{"compound": "BaCd2P2", "space_group": "P-3m1", "system": "at 6 GPa", "method": "r²SCAN", "theoretical minimum direct energy gap [eV]": 1.481, "expt.": "BaCd2P2 (P-3m1) at ambient pressure: band gap = 1.46 eV (powder, photoluminescence)"}
{"compound": "ordered Ga0.5Al0.5Sb", "space_group": "P-4m2, tetragonal", "system": "-3% equibiaxial strain in (001)", "method": "LDA", "theoretical minimum direct energy gap [eV]": 0.280}
{"compound": "ordered In0.75Ga0.25Te", "space_group": "I422, tetragonal", "system": "(001) in-plane biaxial strain of +4.5%, no out-of-plane cell relaxation", "method": "GGA-PBEsol", "theoretical minimum direct energy gap [eV]": 0.313}
{"compound": "Sc4InN5", "space_group": "C2/m", "method": "LAK", "theoretical minimum direct energy gap [eV]": 1.871}
{"compound": "In3P2As", "space_group": "Imm2, orthorhombic", "method": "GW (G₀W₀@PBE)", "theoretical minimum direct energy gap [eV]": 0.815}
{"compound": "anosovite-type Ta3N5", "system": "-3% equibiaxial strain in (001)", "method": "HSE06@PBE", "theoretical minimum direct energy gap [eV]": 2.664}
{"compound": "ordered Ba0.5Sr0.5ZrO3", "space_group": "Imm2, orthorhombic", "system": "+1.2% uniaxial deformation along [001]", "method": "RPBE", "theoretical minimum direct energy gap [eV]": 3.485}
{"compound": "ordered Cd0.5Zn0.5O", "space_group": "P-4m2, tetragonal", "system": "-1% equibiaxial strain in (100)", "method": "GGA-PBEsol", "remark": "doubtful: the gap is so narrow that the bands may be crossed or inverted", "theoretical minimum direct energy gap [eV]": 0.028}
{"compound": "Mg3CdZn4O8", "space_group": "Pm", "system": "+2.4% biaxial strain in the (001) plane, other dimensions held", "method": "r²SCAN", "theoretical minimum direct energy gap [eV]": 1.800}
{"compound": "orthorhombic InVO4", "method": "rSCAN", "theoretical minimum direct energy gap [eV]": 3.662}
{"compound": "GeSi2N4", "space_group": "Pm, monoclinic", "system": "+3.38% shear, axes [001] and [010]", "method": "GGA-PBE", "theoretical minimum direct energy gap [eV]": 4.017}
{"compound": "willemite-II Si3N4", "space_group": "I-43d, cubic", "system": "+1.5% equibiaxial strain in (111)", "method": "PBE0@PBE", "theoretical minimum direct energy gap [eV]": 6.199, "expt.": "unstrained Si3N4 (γ, spinel, Fd-3m): band gap = 5.05 eV"}